Simulation summary

Formula & Symmetry & System & Method & Remark & Result & expt. \\
\hline
orthorhombic CdZn₂Te₃ & C222₁ & neutral Te vacancy (VTe) (next to 2 Cd and 2 Zn), 24 atoms per supercell & revPBE0 & - & theoretical largest E_g near the Fermi energy 2.994 eV; theoretical HOMO-LUMO energy gap ΔE_HL 2.994 eV & - \\
trigonal ordered In₀.₂₅Al₀.₀₆₂₅Ga₀.₆₈₇₅As₀.₇₅Sb₀.₂₅ & P3m1 & - & LDA & - & theoretical HOMO-LUMO energy gap ΔE_HL 0.000 eV & - \\
hexagonal MgCdZnO₃ & P6₃mc & neutral Zn self-interstitial (Znᵢ), 48-atom cell, μ_i = μ_i(pure element) & r2SCAN+D3(BJ) & - & formation energy 2.20 eV & - \\
hexagonal Zr₃Pt₂AuAl₃ (101̄0) & P6̄2m & t_film = 17.7 Å & LDA & doubtful: it includes the strain energy of another functional's geometry & surface energy σ 2.38 J/m² & - \\
cubic Li₂O (110) & Fm3̄m & t_film = 11.3 Å & rigid-ion Morse (force field) & - & surface energy σ 0.93 J/m² & - \\
tetragonal Nb₂Pd₉Zn & P4/mmm & neutral Pd vacancy (VPd) (site 2 of 4), 24 atoms per supercell & r²SCAN & - & mean outward NN displacement Δr around the defect -0.031 Å; maximum atomic displacement in the host lattice 0.060 Å & - \\
monoclinic Sr₂ZnO₂I₂ & C2/m & Sb on the Zn site (SbZn), sublattice concentration 1/6 & DD-r2SCANH & - & theoretical largest E_g near the Fermi energy 2.259 eV; theoretical HOMO-LUMO energy gap ΔE_HL 2.259 eV; total magnetic moment per cell 1 μ_B; max. atomic spin moment m_s 0.481 μ_B & - \\
trigonal ZrPtS₂Se₂ & P3̄m1 & Bi on the Se site (BiSe), sublattice concentration 1/8 & r2SCAN+D3(BJ)+SOC & doubtful: it includes the strain energy of another functional's geometry & substitution energy E_sub 1.02 eV & - \\
monoclinic PbSnO₃ (110) & C2/m & t_film = 12.7 Å & r²SCAN & - & VBM depth below vacuum 5.61 eV & - \\
trigonal Sc₃Ir₂Co & P3̄m1 & neutral Ir vacancy (VIr) (site 1 of 3), 36 atoms per supercell & r²SCAN & - & mean outward NN displacement Δr around the defect -0.043 Å; maximum atomic displacement in the host lattice 0.056 Å & - \\
Ca3Pd2Sn3 & C2/m & (010) surface, 6.9 Å film & BEEF-vdW & doubtful: it includes the strain energy of another functional's geometry & surface energy σ 0.98 J/m² & - \\
Ir2CuZn & P4mm & - & PET-OMAD-S (machine-learned potential) & - & elastic stiffness coefficient c44 122.2 GPa; Poisson's ratio from the Hill-averaged bulk and shear moduli 0.264; speed of sound (longitudinal, polycrystalline) 4.733 km s⁻¹; transverse acoustic velocity v_T in polycrystalline form 2.680 km s⁻¹; Debye temperature Θ_D from the average sound velocity 374.7 K & - \\
orthorhombic CaNiIn₂ (001) & Cmcm & t_film = 3.8 Å & GGA-PBEsol & - & work function 3.79 eV & - \\
L12-ordered CoPt₃ & - & - & HSE06 & - & density of electronic states g(E) within roughly 0.2 eV on either side of the Fermi level 0.521 states/eV per atom; spin polarization ratio near the Fermi energy 3.71 %; max. atomic spin moment m_s 2.499 μ_B & ordered moment 1.64 μB (for Co, polarized neutron diffraction) \\
tetragonal Cs₂MgCl₄ (100) & I4/mmm & t_film = 7.6 Å & MVS & - & VBM depth below vacuum 6.02 eV & - \\
tetragonal Ag₂CdSiS₄ & I4̄2m & - & GGA-PBEsol & without LO-TO splitting & top zone-centre optical mode 497 cm^-1 & - \\